[DFT (PBEsol)] Fe2Ni in C2/m, -0.5% biaxial strain in the (001) plane: unit cell dimension a = 12.87 Å, unit-cell edge length b = 2.435 Å, cell parameter along the c axis = 4.353 Å, mass density = 8.728 g/cm³, mean nearest-neighbour (NN) spacing = 2.435 Å, shortest Fe–X distance (X in the first shell) = 2.435 Å
[DFT (PBEsol)] ordered PbS0.5Se0.5, atomically thin sheet: unit cell dimension a = 4.249 Å, unit-cell edge length b = 4.256 Å, mean nearest-neighbour (NN) spacing = 2.721 Å, distance between the outermost atomic planes = 2.773 Å, shortest Se–X distance (X in the first shell) = 2.774 Å, maximum distance from Se to its first-shell neighbors = 3.022 Å
[DFT (PBE)] hexagonal ErNi2Al3 in P6/mmm: unit cell dimension a = 8.972 Å, cell parameter along the c axis = 4.058 Å; vs measured: a = 9.01, c = 4.049 Å (HoNi2.6Ga2.4 type)
[DFT (PBEsol)] hexagonal NbMoCo6 in P-6m2, pressurized to 2.5 GPa: unit cell dimension a = 5.049 Å, cell parameter along the c axis = 4.043 Å, mass density = 10.09 g/cm³, mean nearest-neighbour (NN) spacing = 2.444 Å, mean distance d_avg of the 12 nearest atoms from the Nb site = 2.532 Å
[DFT (PBE)] ScIn3O6 in P-3m1, +0.8% uniaxial strain along [11-20]: unit cell dimension a = 3.538 Å, cell parameter along the c axis = 12.54 Å, mass density = 5.895 g/cm³, mean nearest-neighbour (NN) spacing = 2.141 Å, shortest O–X distance (X in the first shell) = 2.049 Å, maximum distance from O to its first-shell neighbors = 2.286 Å
[DFT (r2SCAN)] tetragonal ordered W0.875Mo0.125 in P-4m2, +1% axial strain in the [110] direction: unit cell dimension a = 5.077 Å, cell parameter along the c axis = 5.035 Å, mass density = 17.69 g/cm³, mean nearest-neighbour (NN) spacing = 2.603 Å, shortest Mo–X distance (X in the first shell) = 2.518 Å, maximum distance from Mo to its first-shell neighbors = 3.120 Å
[DFT (PBEsol)] hexagonal InScO3 in P6_3/mmc, -1% (0001) biaxial strain: unit cell dimension a = 3.391 Å, cell parameter along the c axis = 12.60 Å, mass density = 5.500 g/cm³, mean nearest-neighbour (NN) spacing = 2.071 Å, shortest In–X distance (X in the first shell) = 2.216 Å, maximum distance from In to its first-shell neighbors = 2.216 Å
[DFT (PBE)] Tb2CoGe3 in P6/mmm: unit cell dimension a = 8.262 Å, cell parameter along the c axis = 4.035 Å
[DFT (PBE)] WMo3N4 in P-6m2: unit cell dimension a = 2.863 Å, cell parameter along the c axis = 11.46 Å, mass density = 10.77 g/cm³, mean nearest-neighbour (NN) spacing = 2.161 Å, shortest N–X distance (X in the first shell) = 2.140 Å, maximum distance from N to its first-shell neighbors = 2.255 Å
[DFT (PBE)] orthorhombic PdAg2 in Immm, pressurized to 9 GPa: unit cell dimension a = 2.837 Å, unit-cell edge length b = 3.951 Å, cell parameter along the c axis = 8.451 Å, mass density = 11.29 g/cm³, mean nearest-neighbour (NN) spacing = 2.799 Å, shortest Ag–X distance (X in the first shell) = 2.796 Å
[DFT (r2SCAN)] rhombohedral ordered In0.5GaAl0.5O3 in R3, +0.5% axial strain in the [1-100] direction: unit cell dimension a = 5.087 Å, cell parameter along the c axis = 13.63 Å, mass density = 6.174 g/cm³, mean nearest-neighbour (NN) spacing = 1.935 Å, shortest O–X distance (X in the first shell) = 1.907 Å, maximum distance from O to its first-shell neighbors = 2.275 Å
[DFT (PBEsol)] hexagonal ordered YIn0.5Ga0.5O3 in P-6m2, -2% (0001) biaxial strain: unit cell dimension a = 3.518 Å, cell parameter along the c axis = 12.07 Å, mass density = 5.880 g/cm³, mean nearest-neighbour (NN) spacing = 2.054 Å, shortest Ga–X distance (X in the first shell) = 1.880 Å, maximum distance from Ga to its first-shell neighbors = 2.031 Å
[DFT (r2SCAN)] MgZnO2 in Cm, -2.4% uniaxial strain along [010]: unit cell dimension a = 10.69 Å, unit-cell edge length b = 3.155 Å, cell parameter along the c axis = 9.264 Å, mass density = 4.307 g/cm³, mean nearest-neighbour (NN) spacing = 1.961 Å, shortest Zn–X distance (X in the first shell) = 1.973 Å
[PBE+D3(BJ)] monoclinic AuAlI4 in C2/m, pressurized to 3 GPa (remark: doubtful): unit cell dimension a = 13.10 Å, cell parameter along the c axis = 7.146 Å, mean nearest-neighbour (NN) spacing = 2.661 Å
[DFT (PBEsol)] orthorhombic barium nickel fluoride (BaNiF4) in Cmc2_1, +1.5% axial strain in the [100] direction: unit cell dimension a = 4.198 Å, unit-cell edge length b = 14.32 Å, cell parameter along the c axis = 5.703 Å, mass density = 5.269 g/cm³, mean nearest-neighbour (NN) spacing = 2.084 Å, shortest Ba–X distance (X in the first shell) = 2.608 Å; vs measured: BaNiF4 (Cmc21): a = 4.159, b = 14.492, c = 5.808 Å (296 K, diffraction, on the paper's own axes)
[DFT (PBE)] monoclinic Sb2RuFeO6 in C2/m, pressurized to 10 GPa: unit cell dimension a = 5.772 Å, unit-cell edge length b = 5.281 Å, cell parameter along the c axis = 7.621 Å, mass density = 7.104 g/cm³, mean nearest-neighbour (NN) spacing = 1.948 Å, shortest Fe–X distance (X in the first shell) = 1.871 Å
[DFT (PBEsol)] monoclinic ordered In0.75Ga0.25As0.25Sb0.75 in Cm, +1.5% axial strain in the [100] direction: unit cell dimension a = 14.96 Å, unit-cell edge length b = 4.455 Å, cell parameter along the c axis = 7.719 Å, mass density = 5.606 g/cm³, mean nearest-neighbour (NN) spacing = 2.657 Å, shortest In–X distance (X in the first shell) = 2.658 Å
[DFT (PBEsol)] tetragonal Pt3Ni3Sn2 in P-4m2, -1.6% axial strain in the [110] direction: unit cell dimension a = 3.817 Å, cell parameter along the c axis = 7.835 Å, mass density = 14.53 g/cm³, mean nearest-neighbour (NN) spacing = 2.674 Å, shortest Ni–X distance (X in the first shell) = 2.673 Å, maximum distance from Ni to its first-shell neighbors = 2.771 Å
[DFT (PBEsol)] tetragonal ordered In0.5Al0.5N in I-42d, +2.4% (001) biaxial strain: unit cell dimension a = 4.812 Å, cell parameter along the c axis = 8.919 Å, mass density = 5.461 g/cm³, mean nearest-neighbour (NN) spacing = 1.976 Å, shortest Al–X distance (X in the first shell) = 1.909 Å, maximum distance from Al to its first-shell neighbors = 1.909 Å
[DFT (r2SCAN)] SrZn2N2 in P2/m, +1.6% uniaxial strain along [100]: unit cell dimension a = 4.139 Å, unit-cell edge length b = 3.386 Å, cell parameter along the c axis = 5.582 Å, mass density = 5.470 g/cm³, mean nearest-neighbour (NN) spacing = 2.096 Å, shortest Sr–X distance (X in the first shell) = 2.674 Å
[rev-vdW-DF2] monoclinic ordered GeS0.25Se0.75 in Pm, -0.5% axial strain in the [010] direction: unit cell dimension a = 4.391 Å, unit-cell edge length b = 3.825 Å, cell parameter along the c axis = 10.92 Å, mass density = 5.065 g/cm³, mean nearest-neighbour (NN) spacing = 2.540 Å, shortest S–X distance (X in the first shell) = 2.436 Å
[DFT (PBEsol)] T-lanthanum cuprate in I4/mmm, +1.2% (110) biaxial strain: unit cell dimension a = 3.759 Å, cell parameter along the c axis = 13.21 Å, mass density = 7.218 g/cm³, mean nearest-neighbour (NN) spacing = 2.135 Å, shortest Cu–X distance (X in the first shell) = 1.879 Å, maximum distance from Cu to its first-shell neighbors = 1.879 Å; vs measured: unstrained La2CuO4 (Cmce): density = 7.03 g/cm³ (single crystal, annealed in N2); unstrained La2CuO4 (tetragonal, I4/mmm): a = 3.814, c = 13.15 Å (tetragonal approximation of orthorhombic structure)
[DFT (PBE)] monoclinic FeNi4 in C2/m, +1.6% axial strain in the [100] direction: unit cell dimension a = 8.429 Å, unit-cell edge length b = 2.488 Å, cell parameter along the c axis = 6.143 Å, mass density = 8.665 g/cm³, mean nearest-neighbour (NN) spacing = 2.487 Å, shortest Fe–X distance (X in the first shell) = 2.488 Å; vs measured: unstrained Fe0.2Ni0.8 (alloy, fcc, Fm-3m): density = 8.65 g/cm³ (298 K)
[DFT (PBE)] monoclinic ordered Ga0.875Al0.125P0.375As0.625 in Cm, -1.5% axial strain in the [001] direction: unit cell dimension a = 26.26 Å, unit-cell edge length b = 4.019 Å, cell parameter along the c axis = 6.816 Å, mass density = 4.551 g/cm³, mean nearest-neighbour (NN) spacing = 2.414 Å, shortest As–X distance (X in the first shell) = 2.442 Å
[DFT (PBEsol)] monoclinic In2GaN3 in Cm, -1% (010) biaxial strain: unit cell dimension a = 12.48 Å, unit-cell edge length b = 3.433 Å, cell parameter along the c axis = 8.027 Å, mass density = 6.818 g/cm³, mean nearest-neighbour (NN) spacing = 2.023 Å, shortest In–X distance (X in the first shell) = 2.109 Å
[DFT (PBE)] ScInYN3 in P-3m1, +0.75% biaxial strain in the (0001) plane: unit cell dimension a = 3.372 Å, cell parameter along the c axis = 16.13 Å, mass density = 6.078 g/cm³, mean nearest-neighbour (NN) spacing = 2.355 Å, shortest In–X distance (X in the first shell) = 2.372 Å, maximum distance from In to its first-shell neighbors = 2.372 Å
[DFT (PBE)] monoclinic yttrium niobate (YNbO4) in P2/c, +0.75% (010) biaxial strain: unit cell dimension a = 5.174 Å, unit-cell edge length b = 5.447 Å, cell parameter along the c axis = 5.382 Å, mass density = 5.411 g/cm³, mean nearest-neighbour (NN) spacing = 1.985 Å, shortest O–X distance (X in the first shell) = 1.869 Å; vs measured: unstrained YNbO4 (β-fergusonite, C2/c): density = 5.57 g/cm³ (calculated from cell)
[DFT (PBE)] monoclinic Sc3Ga2AlN6 in Cm: unit cell dimension a = 11.75 Å, unit-cell edge length b = 3.375 Å, cell parameter along the c axis = 7.824 Å, mass density = 4.183 g/cm³, mean nearest-neighbour (NN) spacing = 1.987 Å, angle β between the conventional lattice vectors a and c = 99.57 °
[DFT (PBEsol)] Sn2Ge3Te5 in C2/m: unit cell dimension a = 14.25 Å, unit-cell edge length b = 4.277 Å, cell parameter along the c axis = 10.49 Å, mass density = 6.526 g/cm³, mean nearest-neighbour (NN) spacing = 2.982 Å, angle β between the conventional lattice vectors a and c = 119.5 °
[DFT (PBE)] monoclinic silica (SiO2) in C2/c: unit cell dimension a = 8.955 Å, unit-cell edge length b = 5.023 Å, cell parameter along the c axis = 8.957 Å, mass density = 2.132 g/cm³, mean nearest-neighbour (NN) spacing = 1.620 Å, angle β between the conventional lattice vectors a and c = 111.7 °; vs measured: SiO2 (amorphous, fused quartz): density = 2200 kg/m³, or 2.2 g/cm³ (298 K)
[DFT (r2SCAN)] tetragonal CZTSe (Cu2ZnSnSe4) in I-42m, +1.2% (001) biaxial strain: unit cell dimension a = 5.759 Å, cell parameter along the c axis = 11.25 Å, mass density = 5.582 g/cm³, mean nearest-neighbour (NN) spacing = 2.446 Å, shortest Zn–X distance (X in the first shell) = 2.483 Å, maximum distance from Zn to its first-shell neighbors = 2.483 Å; vs measured: unstrained Cu2ZnSnSe4 (I-42m): a = 5.688, c = 11.401 Å (powder XRD); unstrained Cu2ZnSnSe4 (stannite, I-42m): density = 5.67 g/cm³ (298 K)
[DFT (PBEsol)] dyscrasite (Ag3Sb) in Pmm2: unit cell dimension a = 3.152 Å, unit-cell edge length b = 4.686 Å, cell parameter along the c axis = 5.105 Å, mass density = 9.808 g/cm³, mean nearest-neighbour (NN) spacing = 2.901 Å; vs measured: a = 3.008, b = 4.828, c = 5.214 Å (on the paper's own axes), density = 9.74 g/cm³ (dyscrasite)